Task: estimate the r2SCAN result for face-centered cubic platinum.
Answer: elastic constant C44 60.95 GPa
When Pt (Fm-3m) is measured, the C44 is 76.5 GPa (single crystal, 300 K).

Q: What does PET-OMat-S (machine-learned potential) give for Pd₂Lu₂Si in P4/mbm, #127?
A: The elastic constant C44 is 44.45 GPa, the Poisson's ratio (Hill average) is 0.353, the longitudinal speed of sound in a polycrystal is 3.737 km/s, the transverse speed of sound in a polycrystal is 1.782 km/s and the elastic Debye temperature is 221.3 K.

Q: What does PET-OMat-S (machine-learned potential) give for ordered W₀.₅Mo₀.₅N in P3̄m1, #164?
A: The elastic constant C44 is 280.0 GPa.

Task: estimate the PBE result for B2 ZnCu.
Answer: elastic constant C44 83.31 GPa and Poisson's ratio (Hill average) 0.367
As measured, ZnCu (Pm-3m) has a C44 of 82.4 GPa (single crystal) and a Poisson's ratio of 0.356 (298 K, adiabatic, Hill average of single-crystal elastic constants, ultrasonic).

Q: What does revTPSS give for fcc palladium?
A: The elastic constant C44 is 79.73 GPa, the Poisson's ratio (Hill average) is 0.380, the longitudinal speed of sound in a polycrystal is 4.794 km/s, the transverse speed of sound in a polycrystal is 2.109 km/s and the elastic Debye temperature is 290.0 K.
Experiment gives it a C44 of 71.7 GPa (fcc, 298 K), a Poisson's ratio of 0.39 (fcc, 298 K, annealed), a longitudinal speed of sound of 4540 m/s (fcc, 293 K), a transverse speed of sound of 1900 m/s (fcc) and a Debye temperature of 274 K (bulk value).

Task: estimate the PBE result for ordered CuIn₀.₅Ga₀.₅O₂ in P3̄m1, #164.
Answer: elastic constant C44 23.21 GPa, Poisson's ratio (Hill average) 0.356, longitudinal speed of sound in a polycrystal 5.474 km/s, transverse speed of sound in a polycrystal 2.587 km/s and elastic Debye temperature 368.4 K

Task: estimate the PET-OMAD-S (machine-learned potential) result for ZnPbSSe in R3m, #160 (remark: doubtful: the cell is unstable against strain in DFT).
Answer: elastic constant C44 27.16 GPa, Poisson's ratio (Hill average) 0.363, longitudinal speed of sound in a polycrystal 3.535 km/s, transverse speed of sound in a polycrystal 1.637 km/s and elastic Debye temperature 197.3 K

Task: estimate the SevenNet-0 (machine-learned potential) result for Al₆Ni₂Co in P3̄m1, #164.
Answer: elastic constant C44 44.97 GPa

Task: estimate the MACE-MPA-0 (machine-learned potential) result for PbCo₃MnSi₃ in R3, #146.
Answer: elastic constant C44 52.62 GPa, Poisson's ratio (Hill average) 0.293, longitudinal speed of sound in a polycrystal 4.733 km/s, transverse speed of sound in a polycrystal 2.561 km/s and elastic Debye temperature 361.4 K

Task: estimate the MACE-MPA-0 (machine-learned potential) result for SnSi₅C₆ in P3m1, #156.
Answer: elastic constant C44 107.2 GPa

Task: estimate the PET-OMat-S (machine-learned potential) result for CrFePtNi in P4mm.
Answer: elastic constant C44 127.3 GPa, Poisson's ratio (Hill average) 0.269, longitudinal speed of sound in a polycrystal 5.239 km/s, transverse speed of sound in a polycrystal 2.945 km/s and elastic Debye temperature 419.0 K

Q: What does MACE-MPA-0 (machine-learned potential) give for Sn₂Fe₃Mn₃ in P6̄m2, #187?
A: The elastic constant C44 is 38.80 GPa, the Poisson's ratio (Hill average) is 0.251, the longitudinal speed of sound in a polycrystal is 3.997 km/s, the transverse speed of sound in a polycrystal is 2.306 km/s and the elastic Debye temperature is 313.5 K.

Q: What does PET-MAD-S 1.6 (machine-learned potential) give for potassium diiodoargentate in P3̄m1, #164?
A: The elastic constant C44 is 9.59 GPa, the Poisson's ratio (Hill average) is 0.351, the longitudinal speed of sound in a polycrystal is 2.562 km/s, the transverse speed of sound in a polycrystal is 1.229 km/s and the elastic Debye temperature is 125.5 K.

Task: estimate the r2SCAN result for B1 hafnium nitride.
Answer: elastic constant C44 127.6 GPa, Poisson's ratio (Hill average) 0.258, longitudinal speed of sound in a polycrystal 6.090 km/s, transverse speed of sound in a polycrystal 3.477 km/s and elastic Debye temperature 510.0 K
When HfN (Fm-3m) is measured, the C44 is 150 GPa (295 K, neutron scattering), the Poisson's ratio is 0.25 (cubic) and the Debye temperature is 291 K (NaCl type, 298 K, diffraction, X-ray Debye-Waller factors).

Q: What does MACE-MPA-0 (machine-learned potential) give for ordered NaTa₀.₅Nb₀.₅O₃ in R3, #146?
A: The elastic constant C44 is 47.39 GPa, the Poisson's ratio (Hill average) is 0.278, the longitudinal speed of sound in a polycrystal is 5.805 km/s, the transverse speed of sound in a polycrystal is 3.218 km/s and the elastic Debye temperature is 461.0 K.

Q: What does MACE-MPA-0 (machine-learned potential) give for AlNiLa₂O₆ in P4/mmm, #123?
A: The elastic constant C44 is 117.0 GPa.